Computed values

At the r2SCAN level, hexagonal HfCuIn (No. 189) shows an atomic volume of 18.0 Å³/atom.
At the r2SCAN level, tetragonal V5Zn2Al (No. 139) shows an atomic volume of 13.5 Å³/atom.
As measured, InBO3 (R-3c) has a volume of 10.36 Å³/atom (296 K, diffraction). At the PBEsol level, calcite-type InBO3 (R-3c) shows an atomic volume of 10.4 Å³/atom.
According to PET-MAD-S 1.6 (machine-learned potential), ZrNbSi2Bi2 (P4mm) (-2.4% uniaxial strain along [001]) has an atomic volume of 20.4 Å³/atom.
According to MACE-MPA-0 (machine-learned potential), trigonal LaInGeN2O2 (No. 156) has an atomic volume of 16.6 Å³/atom.
According to PBEsol, Nb2Ni3 (I4/mmm) has an atomic volume of 13.3 Å³/atom.
According to PET-MAD-S 1.6 (machine-learned potential), tetragonal Tl2ZnF4 (No. 139) (+1% (001) biaxial strain) has an atomic volume of 16.9 Å³/atom.
At the CHGNet 0.3.0 (machine-learned potential) level, tetragonal ZnGaAlS4 (No. 82) shows an atomic volume of 21.8 Å³/atom.
According to PBEsol, Ga4AlSb5 (Cm) (+0.75% uniaxial strain along [0001]) (remark: doubtful: it relaxed to a cell whose proportions differ from the given one's by over 8%) has an atomic volume of 28.8 Å³/atom.
According to HSE06+D3(BJ), NbW3Se7Te (P3m1) has an atomic volume of 19.8 Å³/atom.
According to PET-OMat-S (machine-learned potential), orthorhombic Ta11Cr (No. 65) has an atomic volume of 17.8 Å³/atom.
In experiments on unstrained In2Si2O7 (C2/m), the volume is 11.89 Å³/atom (300 K, diffraction). According to r2SCAN, pyrochlore indium disilicate (-1% (001) biaxial strain) has an atomic volume of 9.4 Å³/atom.
According to r2SCAN, Si13C (Imm2) has an atomic volume of 18.5 Å³/atom.
According to PBEsol, orthorhombic CuPdAgIn (No. 25) has an atomic volume of 15.7 Å³/atom.
According to HSE06, Pt6InAl (P4/mmm) has an atomic volume of 15.3 Å³/atom.
According to PBEsol, hexagonal Hf6RhIn2 (No. 189) has an atomic volume of 20.6 Å³/atom.
According to HSE06, HgBe4SSe4 (R3m) has an atomic volume of 18.5 Å³/atom.
According to PET-OMat-S (machine-learned potential), orthorhombic KInTe (No. 63) has an atomic volume of 38.4 Å³/atom.
At the r2SCAN level, hexagonal Ca3Ag3As2Sb (No. 189) shows an atomic volume of 22.5 Å³/atom.
According to OFR2, tetragonal Nb4CrMoB4 (No. 83) has an atomic volume of 11.7 Å³/atom.
As measured, unstrained HfO2 (P21/c) has a volume of 11.53 Å³/atom (diffraction). At the PBEsol level, orthorhombic-II hafnia (uniaxial strain ε = -1% along [010]) shows an atomic volume of 9.6 Å³/atom.
According to HSE06, orthorhombic BaSn6 (No. 63) has an atomic volume of 34.1 Å³/atom.
At the PBEsol level, orthorhombic Li3Ag2Cu (No. 38) (-1% (001) biaxial strain) shows an atomic volume of 14.8 Å³/atom.
According to rVV10, triclinic ordered NiBr0.5Cl1.5 (No. 2) (P-1-type order, 50% pairs of dissimilar atoms) (remark: doubtful: it relaxed to a cell whose proportions differ from the given one's by over 8%) has an atomic volume of 21.6 Å³/atom.